Crystal  Symmetry  Theory  V/N [Å^3/atom]  experiment
Y4PN3  Pm-3m  PET-OMat-S (machine-learned potential)  17.0  -
orthorhombic Co1 Ni1 Si2  Pmn21  PBEsol  11.6  -
trigonal Br6 Cd1 Cs2 Mg1  P-3m1  PET-MAD-S 1.6+D3(BJ) (machine-learned potential)  32.9  -
monoclinic Bi1 Ge1 Sb1 Te4  C2/m  PBEsol  29.6  -
monoclinic ordered Zr0.5Ti0.5O2  P2/c  PBE  13.1  -
monoclinic Mo5 W1  P2/m  EAM (force field)  15.7  -
Co2GaAs  P21  PET-OMAD-S (machine-learned potential)  12.1  -
AlB2N3  Cc  r2SCAN  8.9  -
SnGeSe2  Cm  PBE  26.4  -
wurtzite ZnO  -  MACE-MPA-0+D3(BJ) (machine-learned potential)  12.2  volume 11.90 Å³/atom (293 K, diffraction)
triclinic Bi4 S1 Sb4 Se1 Te10  P1  PBEsol+D3(BJ)  30.7  -
Sr2ZrTiO6  Fm-3m  PBE  13.3  -
tetragonal Lu1 Ni2 Sb2 Y1  P-4m2  r2SCAN  20.6  -
orthorhombic Ni1 Si1  Pmmn  PBEsol  11.3  Ni1 Si1 (Pnma): volume 12.15 Å³/atom (diffraction)
monoclinic ordered Ta0.5Nb0.5P  C2  PET-OMat-S (machine-learned potential)  16.0  -
cubic Bi3 La4 Pt4 Sb1  P-43m  r2SCAN  27.5  -
tetragonal Ag1 Au1  P4/mmm  PBEsol  16.8  -
Co2C  Pnnm  MACE-MPA-0 (machine-learned potential)  9.1  volume 9.38 Å³/atom (diffraction)
cubic As3 In4 N1  P-43m  PBE  25.6  -
VWSi4  Cmmm  PBEsol  13.1  -
rhombohedral As8 Pd3 Pt1  R-3  PBEsol  17.9  -
Sc4SbAs3Se8Te4  R3m  PBE+D3(BJ)  24.6  -
cubic Cd1 Na2 Si1  F-43m  r2SCAN  20.4  -
diamond cubic Sn  -  r2SCAN  35.4  volume 34.19 Å³/atom (diffraction)